Zr4NbZn3 (space group P4/mmm), Ta substituting for Nb, 1 in 4
functional: DFT-r2SCAN
unit-cell edge length a: 3.387 angstrom
cell length c: 13.22 angstrom
average distance from the dopant site to its 14 nearest neighbors: 3.119 angstrom
relative change in volume per atom: 0.066 %

alpha-Sr2VO4 (space group I4/mmm), K substituting for V, 1 in 5
functional: DFT-PBEsol
unit-cell edge length a: 3.979 angstrom
cell length c: 12.37 angstrom
average distance from the dopant site to its 6 nearest neighbors: 2.346 angstrom
relative change in volume per atom: 9.228 %

SrPt₄P₆ (space group C2/c)
functional: DFT-r2SCAN
unit-cell edge length a: 8.297 angstrom
lattice constant b: 8.018 angstrom
cell length c: 11.50 angstrom
measured: a = 8.252 Å (X-ray diffraction, on the paper's own axes)

Ta₃RuSe₈ (space group Cm)
functional: r2SCAN+rVV10
unit-cell edge length a: 6.801 angstrom
lattice constant b: 25.50 angstrom
cell length c: 3.459 angstrom

V₂AuS₄ (space group Imm2)
functional: DFT-r2SCAN
unit-cell edge length a: 3.204 angstrom
lattice constant b: 14.91 angstrom
cell length c: 5.564 angstrom

YRhAu₂ (space group P4/mmm), Hf(Y) defect, 1 in 8
functional: DFT-r2SCAN
unit-cell edge length a: 4.086 angstrom
cell length c: 4.309 angstrom
average distance from the dopant site to its 12 nearest neighbors: 2.885 angstrom
relative change in volume per atom: -0.710 %

YBiO₄ (space group C2/c)
functional: DFT-HSE06
unit-cell edge length a: 7.224 angstrom
lattice constant b: 11.12 angstrom
cell length c: 5.214 angstrom
mass density: 7.665 g cm⁻³
average distance from each atom to its closest neighbor: 2.065 angstrom
β (conventional cell): 131.5 deg

NaYCo₄O₈ (space group F-43m), Pt(Co) defect, 1 in 8
functional: DFT-PBEsol
unit-cell edge length a: 8.421 angstrom
average distance from the dopant site to its 6 nearest neighbors: 2.069 angstrom
relative change in volume per atom: 3.195 %

MgAl₂O₄ (space group Cmcm), Na(Mg) defect, 1 in 6
functional: DFT-r2SCAN
unit-cell edge length a: 2.768 angstrom
lattice constant b: 9.211 angstrom
cell length c: 9.453 angstrom
average distance from the dopant site to its 6 nearest neighbors: 2.232 angstrom
relative change in volume per atom: 1.038 %

TiV₄W (space group F-43m), Nb(W) defect, 1 in 4
functional: DFT-r2SCAN
unit-cell edge length a: 7.030 angstrom
average distance from the dopant site to its 16 nearest neighbors: 2.973 angstrom
relative change in volume per atom: 0.991 %

Ti4Cu2O (space group Fd-3m), H substituting for O, 1 in 4
functional: DFT-r2SCAN
unit-cell edge length a: 11.41 angstrom
average distance from the dopant site to its 6 nearest neighbors: 2.162 angstrom
relative change in volume per atom: 0.500 %

BaOsF₆ (space group R-3)
functional: DFT-r2SCAN
unit-cell edge length a: 7.443 angstrom
cell length c: 7.174 angstrom
mass density: 6.391 g cm⁻³
average distance from each atom to its closest neighbor: 2.055 angstrom
minimum atomic pair distance r_min: 1.949 angstrom
measured: a = 7.329, c = 7.266 Å (single crystal, 100 K, single-crystal X-ray diffraction)

In₆Ga₆PN₉As₂ (space group P3m1), far pair
functional: DFT-r2SCAN
unit-cell edge length a: 7.071 angstrom
cell length c: 17.67 angstrom
shortest P···P pair distance d_min: 5.674 angstrom

CaY₂O₂ (space group I4/mmm)
functional: DFT-r2SCAN
unit-cell edge length a: 3.908 angstrom
cell length c: 17.23 angstrom
mass density: 3.153 g cm⁻³
average distance from each atom to its closest neighbor: 2.562 angstrom
minimum atomic pair distance r_min: 2.226 angstrom

MnPd₂Ga (space group P4/mmm), Ag(Pd) defect, 1 in 16
functional: DFT-PBEsol
unit-cell edge length a: 3.962 angstrom
cell length c: 3.638 angstrom
average distance from the dopant site to its 12 nearest neighbors: 2.752 angstrom
relative change in volume per atom: 0.485 %

KNbO3 (space group Amm2)
functional: DFT-HSE06
unit-cell edge length a: 3.946 angstrom
lattice constant b: 5.714 angstrom
cell length c: 5.747 angstrom
mass density: 4.614 g cm⁻³
average distance from each atom to its closest neighbor: 2.057 angstrom
mean interatomic distance between niobium and its 6 nearest neighbouring atoms: 2.015 angstrom
measured: a = 4.007 Å (perovskite, on the paper's own axes), density 4.59 g/cm³ (298 K)

AgZn2AlSe4 (space group Pm)
functional: DFT-HSE06
unit-cell edge length a: 6.769 angstrom
lattice constant b: 4.007 angstrom
cell length c: 7.139 angstrom
mass density: 4.987 g cm⁻³
average distance from each atom to its closest neighbor: 2.425 angstrom
mean interatomic distance between silver and its 4 nearest neighbouring atoms: 2.608 angstrom

In₆P₂As₃Sb (space group Pmm2)
functional: DFT-r2SCAN
unit-cell edge length a: 4.320 angstrom
lattice constant b: 13.01 angstrom
cell length c: 6.105 angstrom

YScInAl (space group F-43m)
functional: DFT-r2SCAN
unit-cell edge length a: 7.156 angstrom

Rb₂NaAlH₆ (space group Fm-3m)
functional: DFT-r2SCAN
unit-cell edge length a: 8.273 angstrom

Nb₂Cu, film, in (001) orientation,, about 9 Å thick
functional: DFT-PBEsol
unit-cell edge length a: 3.241 angstrom
average distance from each atom to its closest neighbor: 2.648 angstrom
vertical height h between the lowest and highest atoms: 6.954 angstrom

YCuAl (space group P31m), In substituting for Al, 1 in 9
functional: DFT-r2SCAN
unit-cell edge length a: 7.065 angstrom
cell length c: 4.010 angstrom
average distance from the dopant site to its 12 nearest neighbors: 3.024 angstrom
relative change in volume per atom: 1.134 %

ordered Sc₀.₅Ga₀.₂₅Al₀.₂₅N (space group P2/m)
functional: DFT-r2SCAN
unit-cell edge length a: 5.243 angstrom
lattice constant b: 3.074 angstrom
cell length c: 5.329 angstrom

Pd₂Al (space group Pnma), Li(Al) defect, 1 in 8
functional: DFT-PBEsol
unit-cell edge length a: 5.364 angstrom
lattice constant b: 4.056 angstrom
cell length c: 7.742 angstrom
average distance from the dopant site to its 10 nearest neighbors: 2.651 angstrom
relative change in volume per atom: -0.686 %